Computed values

1. double perovskite La2MnFeO6 (P2_1/c): DFT (r2SCAN) maximum local spin moment 4.020 Bohr magnetons
2. CoNiTi2O6 (R3), +1.5% uniaxial strain along [0001]: DFT (PBE) maximum local spin moment 2.428 Bohr magnetons
3. MnI2 (C2/m): DFT (PBEsol) maximum local spin moment 4.351 Bohr magnetons [experiment: MnI2 (CdI2 type, P-3m1): ordered moment = 4.6 μB (for Mn, helimagnetic phase)]
4. Li2VSiO5 (P4/nmm): PBE+U maximum local spin moment 1.030 Bohr magnetons [experiment: ordered moment = 0.55 μB (powder, for V, 1.5 K, polarised neutron diffraction)]
5. Ni3SO6 (R-3): PBE+U maximum local spin moment 1.770 Bohr magnetons
6. CuFeHf2O6 (R3): hybrid DFT (HSE06) maximum local spin moment 4.082 Bohr magnetons
7. TiV3O8 (Pmm2): PW91 maximum local spin moment 1.023 Bohr magnetons
8. Zr5FeSb3 (P63/mcm): DFT (PBE) maximum local spin moment 1.600 Bohr magnetons
9. Fe4OF7 (Pc): PBE+U maximum local spin moment 4.310 Bohr magnetons
10. Sr2LaRuO6 (R-3), +3% biaxial strain in the (11-20) plane: DFT (PBE) maximum local spin moment 1.565 Bohr magnetons, E_strained − E_unstrained 14.24 meV/atom, average in-plane normal stress (+ tensile, − compressive) 4.846 GPa
11. Ce2AsO2 (I4/mmm): SCAN maximum local spin moment 0.534 Bohr magnetons
12. RbMgFeF6 (Imma): PBE+U maximum local spin moment 4.430 Bohr magnetons